{"compound": "ScGeTe", "space_group": "P4/nmm", "method": "hybrid DFT (HSE06)", "calculated electronic band gap Eg with SOC included [eV]": 0.00}
{"compound": "YNiAuSi2", "space_group": "I-4m2", "method": "DFT (r2SCAN)", "calculated electronic band gap Eg with SOC included [eV]": 0.00}
{"compound": "ThGeSe", "space_group": "I4/mmm", "method": "hybrid DFT (HSE06)", "calculated electronic band gap Eg with SOC included [eV]": 0.00}
{"compound": "MgPt4CuGa2", "space_group": "R-3m", "method": "DFT (r2SCAN)", "calculated electronic band gap Eg with SOC included [eV]": 0.00}
{"compound": "Sr2MgPt4Ga3", "space_group": "P-4m2", "method": "DFT (r2SCAN)", "calculated electronic band gap Eg with SOC included [eV]": 0.00}
{"compound": "Fe2Bi3", "space_group": "R-3c", "method": "DFT (r2SCAN)", "calculated electronic band gap Eg with SOC included [eV]": 0.00}
{"compound": "ScAuGa2", "space_group": "Cmcm", "method": "DFT (r2SCAN)", "calculated electronic band gap Eg with SOC included [eV]": 0.00}
{"compound": "Ta6MnGa", "space_group": "Pm-3", "method": "DFT (r2SCAN)", "calculated electronic band gap Eg with SOC included [eV]": 0.00}
{"compound": "Pt7BiSb2", "space_group": "I4/mmm", "method": "DFT (r2SCAN)", "calculated electronic band gap Eg with SOC included [eV]": 0.00}
{"compound": "Au6Ga2Sb", "space_group": "C2/m", "method": "DFT (r2SCAN)", "calculated electronic band gap Eg with SOC included [eV]": 0.00}
{"compound": "Ba8Ag2AuN", "space_group": "P2/m", "method": "DFT (r2SCAN)", "calculated electronic band gap Eg with SOC included [eV]": 0.00}
{"compound": "Au3InSn", "space_group": "P21/m", "method": "DFT (r2SCAN)", "calculated electronic band gap Eg with SOC included [eV]": 0.00}
{"compound": "BiPt2O6", "space_group": "P-31m", "method": "DFT (r2SCAN)", "calculated electronic band gap Eg with SOC included [eV]": 0.00}
{"compound": "Y4SiTeSe2", "space_group": "P2/m", "method": "r2SCAN+rVV10", "calculated electronic band gap Eg with SOC included [eV]": 0.00}
{"compound": "TiTaVIr", "space_group": "F-43m", "method": "DFT (r2SCAN)", "calculated electronic band gap Eg with SOC included [eV]": 0.00}
{"compound": "GeSbS", "space_group": "C2/m", "method": "hybrid DFT (HSE06)", "calculated electronic band gap Eg with SOC included [eV]": 0.00}
{"compound": "ThPS", "space_group": "P4/nmm", "measured": "band gap 0 eV (metallic, no gap)", "method": "hybrid DFT (HSE06)", "calculated electronic band gap Eg with SOC included [eV]": 0.00}
{"compound": "Ti4NbNi5Sn5", "space_group": "R3m", "method": "DFT (r2SCAN)", "calculated electronic band gap Eg with SOC included [eV]": 0.00}
{"compound": "CaTiIr2Ge", "space_group": "I-4m2", "method": "DFT (r2SCAN)", "calculated electronic band gap Eg with SOC included [eV]": 0.00}
{"compound": "PtSeCl", "space_group": "P42/mmc", "method": "hybrid DFT (HSE06)", "calculated electronic band gap Eg with SOC included [eV]": 0.00}
{"compound": "Sr3AuZn3", "space_group": "C2/m", "method": "DFT (r2SCAN)", "calculated electronic band gap Eg with SOC included [eV]": 0.00}
{"compound": "Ba2AuTe3", "space_group": "Cmcm", "method": "r2SCAN+rVV10", "calculated electronic band gap Eg with SOC included [eV]": 0.00}
{"compound": "Li2Pd2Cd2InSn", "space_group": "P-4m2", "method": "DFT (r2SCAN)", "calculated electronic band gap Eg with SOC included [eV]": 0.00}
{"compound": "HfPd7", "space_group": "Fm-3m", "method": "DFT (r2SCAN)", "calculated electronic band gap Eg with SOC included [eV]": 0.00}